{"formula": "InAl2As3", "sg": "I-4m2", "case": "(100) surface, 4.1 Å film", "xc": "SCAN", "ionisation energy [eV]": 5.5}
{"formula": "alpha-germanium monosulfide", "case": "two-dimensional (2D) nanosheet, 4-layer", "observed": "GeS (orthorhombic (GeS-type, Pnma)): ionisation energy 5.7 eV (photoemission)", "xc": "HSE06@PBE", "ionisation energy [eV]": 5.2}
{"formula": "wurtzite gallium arsenide(101̄0) slab", "sg": "P6₃mc", "case": "3.5 Å thick layer", "observed": "GaAs (F-43m): ionisation energy 5.47 eV (vacuum-cleaved surface)", "xc": "DFT (PBEsol)", "ionisation energy [eV]": 5.3}
{"formula": "HgZn₂SeTe₂(100) slab", "sg": "Imm2", "case": "4.3 Å thick layer", "xc": "DFT (PBEsol)", "ionisation energy [eV]": 5.3}
{"formula": "zabuyelite (lithium carbonate)", "case": "(001) facet, 8.7 Å thick layer", "xc": "PBE0@PBE", "ionisation energy [eV]": 7.9}
{"formula": "rutile tin dioxide(110) slab", "sg": "P4₂/mnm", "case": "10.1 Å thick layer", "observed": "SnO2 (P42/mnm): ionisation energy 8.6 eV", "xc": "DFT (PBEsol)", "ionisation energy [eV]": 7.3}
{"formula": "Sb₂SeTe₂", "sg": "R3m", "case": "two-dimensional (2D) nanosheet, 2-layer", "xc": "RPBE+D3(BJ)", "remark": "doubtful", "ionisation energy [eV]": 4.4}
{"formula": "zinc-blende BP", "sg": "F-43m", "case": "(110) surface, 11.3 Å film", "xc": "rSCAN", "ionisation energy [eV]": 5.8}
{"formula": "CsScF4", "sg": "I-4m2", "case": "(100) surface, 4.1 Å film", "xc": "optB88-vdW", "ionisation energy [eV]": 8.0}
{"formula": "bismuth oxyselenide(100) slab", "sg": "I4/mmm", "case": "7.7 Å thick layer", "observed": "Bi2O2Se (I4/mmm): ionisation energy 5.1 eV (n-type, valence band level)", "xc": "PBE0", "ionisation energy [eV]": 5.6}
{"formula": "CsInI2", "sg": "P-3m1", "case": "(10-10) surface, 9.0 Å film", "xc": "HSE06@PBE", "ionisation energy [eV]": 5.6}
{"formula": "Bi₄S₃Te₃", "sg": "C2/m", "case": "two-dimensional (2D) nanosheet, 1 monolayer", "xc": "hybrid DFT (HSE06)", "ionisation energy [eV]": 5.9}